| compound | symmetry | case | method | remark | formation energy [eV/atom] | experiment |
|---|---|---|---|---|---|---|
| GaIn5P3Sb3 | Pmm2 | - | r²SCAN | - | -0.25 | - |
| Sn4CoCu | I422 | - | GGA-PBEsol | - | -0.05 | - |
| Pb6CdTe7 | I4/mmm | - | r²SCAN | - | -0.49 | - |
| FeHf2Si | Amm2 | - | TM | doubtful: it includes the strain energy of another functional's geometry | -0.60 | - |
| InPdNiSrSi | Pma2 | - | GGA-PBEsol | - | -0.59 | - |
| Cu2SbSn | Cmmm | - | PET-OMat-S (machine-learned potential) | doubtful: it relaxed to a cell whose proportions differ from the given one's by over 8% | 0.24 | - |
| Cu3P2O8 | P-1 | - | GGA-PBEsol | not the ground state | -1.47 | formation enthalpy = -2231.4 kJ/mol (298 K) |
| MoWO5 | Pmma | - | rMS-RPBEl | doubtful: it includes the strain energy of another functional's geometry | -1.67 | - |
| CuCo | Pm-3m | - | GGA-PBEsol | - | 0.28 | - |
| LaSb | P4/mmm | - | GGA-PBEsol | - | -1.03 | LaSb (Fm-3m): formation enthalpy = -261.1 kJ/mol (300 K, direct-reaction isoperibol calorimetry) |
| MgLi3Ir8Ge4 | I4/mmm | - | r²SCAN | - | -0.26 | - |
| W6MoTa | Cmmm | - | TM | doubtful: it includes the strain energy of another functional's geometry | -0.05 | - |
| Ta2NiO6 | Cmmm | - | HSE | not the ground state; doubtful: it includes the strain energy of another functional's geometry | -2.62 | - |
| InMgB4 | P6/mmm | - | r²SCAN+D3(BJ) | doubtful: it includes the strain energy of another functional's geometry | 0.17 | - |
| ordered Ti0.25Zr0.75O2 | P-4m2 | - | GGA-PBEsol | - | -3.38 | - |
| Mg2ZnHg3O6 | C2/m | - | MACE-MPA-0 (machine-learned potential) | - | -1.40 | - |
| ZrTi3Si2 | Fmm2 | - | PET-OMat-S (machine-learned potential) | - | -0.68 | - |
| SnNi5 | C2/m | - | LDA | doubtful: it includes the strain energy of another functional's geometry | -0.06 | - |
| ZrTaSTe3 | P3m1 | - | r²SCAN+rVV10 | doubtful: it includes the strain energy of another functional's geometry | -0.84 | - |
| Sc5In2N7 | C2/m | C2/m order with 48% unlike pairs | GGA-PBEsol | - | -1.42 | - |
| ordered InBr0.8I0.2 | C2/m | - | PET-MAD-S 1.6 (machine-learned potential) | - | -0.77 | - |
| PtB | R-3m | - | rev-vdW-DF2 | - | -0.15 | - |
| HgPbS2 | P4/mmm | - | PET-OMat-S (machine-learned potential) | - | 0.05 | - |
| IrMo2O6 | P-3m1 | - | LDA | not the ground state | -1.77 | - |